Simulation summary

DFT (r2SCAN) gives Ba$_{2}$Cu$_{3}$LuO$_{6}$ (P4/mmm) a largest atomic moment of 0.50 μB, a magnetisation of 0.00 T and a lead of parallel spins over the best other order of -63 meV per magnetic atom.

DFT (r2SCAN) gives Ni6InPo2 (I4mm) a largest atomic moment of 0.30 μB, a magnetisation of 0.00 T and a size of the spin polarisation at Fermi level of 5 %.

DFT (r2SCAN) predicts that Na2EuO2 (P-3m1) (remark: the magnetic order is undecided) has a largest atomic moment of 6.71 μB, a magnetisation of 1.09 T, a size of the spin polarisation at Fermi level of 91 % and a lead of parallel spins over the best other order of 1 meV per magnetic atom.

r²SCAN+rVV10 predicts that Al$_{3}$LiRe$_{2}$ (P4/mmm) has a largest atomic moment of 0.21 μB, a magnetisation of 0.09 T and a size of the spin polarisation at Fermi level of 1 %.

r²SCAN+rVV10 predicts that chromium(II) chloride (P-4m2) (remark: the magnetic order is undecided) has a largest atomic moment of 3.37 μB, a magnetisation of 0.64 T, a size of the spin polarisation at Fermi level of 100 % and a lead of parallel spins over the best other order of 0.0 meV per magnetic atom. When CrCl2 (distorted rutile, Pnnm) is measured, the ordered moment is 3.86 μB (for Cr).

DFT (r2SCAN) gives ThFe2SiP (P4/mmm) a largest atomic moment of 1.41 μB, a magnetisation of 0.00 T, a size of the spin polarisation at Fermi level of 0.0 % and a lead of parallel spins over the best other order of -157 meV per magnetic atom.

DFT (r2SCAN) gives Al$_{4}$Co$_{2}$Ni$_{3}$ (P-31m) (remark: the magnetic order is undecided) a largest atomic moment of 2.02 μB, a magnetisation of 0.03 T, a size of the spin polarisation at Fermi level of 3 % and a lead of parallel spins over the best other order of 0.0 meV per magnetic atom.

DFT (r2SCAN) predicts that C$_{2}$La$_{2}$Ni (I4/mmm) has a largest atomic moment of 0.75 μB, a magnetisation of 0.00 T, a size of the spin polarisation at Fermi level of 0.0 % and a lead of parallel spins over the best other order of -51 meV per magnetic atom.

DFT (r2SCAN) predicts that Al$_{8}$Ba$_{3}$Mg (P4/mmm) has a largest atomic moment of 0.11 μB, a magnetisation of 0.04 T and a size of the spin polarisation at Fermi level of 21 %.

DFT (r2SCAN) predicts that Cu$_{3}$GdPd$_{2}$ (Imm2) (remark: the magnetic order is undecided) has a largest atomic moment of 7.04 μB, a magnetisation of 0.00 T, a size of the spin polarisation at Fermi level of 0.0 % and a lead of parallel spins over the best other order of 0.0 meV per magnetic atom.

DFT (r2SCAN) gives Pu2Ni2Sn (P4/mbm) a largest atomic moment of 4.63 μB, a magnetisation of 0.00 T, a size of the spin polarisation at Fermi level of 0.0 % and a lead of parallel spins over the best other order of -29 meV per magnetic atom.

DFT (r2SCAN) predicts that Cs$_{5}$GdO$_{4}$ (Cm) (remark: the magnetic order is undecided) has a largest atomic moment of 6.80 μB, a magnetisation of 0.28 T and a lead of parallel spins over the best other order of 0.0 meV per magnetic atom.

DFT (r2SCAN) predicts that CaCu$_{2}$Ni$_{4}$ (P4$_{2}$/mnm) has a largest atomic moment of 0.46 μB, a magnetisation of 0.20 T, a size of the spin polarisation at Fermi level of 65 % and a lead of parallel spins over the best other order of 7.8 meV per magnetic atom.

DFT (r2SCAN) gives LuFe4Ge2 (Pnnm) a largest atomic moment of 2.64 μB, a magnetisation of 1.09 T, a size of the spin polarisation at Fermi level of 9 % and a lead of parallel spins over the best other order of 21 meV per magnetic atom. As measured, it has an ordered moment of 0.44 μB (for Fe, by neutron diffraction).

DFT (r2SCAN) predicts that BBeGd (P-6m2) has a largest atomic moment of 7.14 μB, a magnetisation of 1.97 T, a size of the spin polarisation at Fermi level of 28 % and a lead of parallel spins over the best other order of 102 meV per magnetic atom.

DFT (r2SCAN) gives SiThU (P4/nmm) a largest atomic moment of 2.08 μB, a magnetisation of 0.00 T, a size of the spin polarisation at Fermi level of 0.0 % and a lead of parallel spins over the best other order of -61 meV per magnetic atom.